1. BST50 in P4/mmm: TASK calculated smallest direct gap 2.682 eV; vs experiment: BaSrTi2O6 (alloy, Pm-3m): smallest direct gap = 3.96 eV (film, optical transmittance)
2. CaZn3Te4 in Amm2: PBEsol+D3 calculated smallest direct gap 1.047 eV
3. In2Ga2SSe3 in P3m1, at 0.5 GPa: GW (G₀W₀@PBE) calculated smallest direct gap 1.404 eV
4. PbHfO2S in P4/mmm, at 2.5 GPa: DFT-PBEsol calculated smallest direct gap 1.353 eV
5. MoWS2Se2 in P-6m2: DFT-HSE06 calculated smallest direct gap 1.640 eV; vs experiment: MoWS2Se2 (alloy, P63/mmc): optical gap = 1.74 eV (nanostructure, UV-Vis absorbance)
6. Sb2Se2Te in R-3m: PBE0@PBE calculated smallest direct gap 0.856 eV
7. Li4SiGeO6 in Cm, uniaxial [001] strain of +1.2%: HSE06@PBE calculated smallest direct gap 6.361 eV
8. Hf3ZrO8 in Pmm2, uniaxial [001] strain of -0.5%: DFT-PBEsol calculated smallest direct gap 4.402 eV
9. Ga2AlP3 in I-4m2: DFT (LDA) calculated smallest direct gap 1.644 eV
10. orthorhombic tridymite (silica) in C2221: PBEsol+D3 calculated smallest direct gap 5.978 eV; vs experiment: SiO2 (P42/mnm): optical gap = 8.75 eV (single crystal, 290 K, optical absorption threshold)
11. CuAu-ordered InGaP2 in P-4m2, -1% biaxial strain in the (001) plane: GW (G₀W₀@PBE) calculated smallest direct gap 1.395 eV; vs experiment: unstrained Ga0.5In0.5P (alloy, F-43m): band gap = 1.9 eV (298 K, direct, random alloy (disordered Ga/In))
12. MgTaNbO6 in P-421m, uniaxial [001] strain of -1.6%: optB86b-vdW calculated smallest direct gap 2.442 eV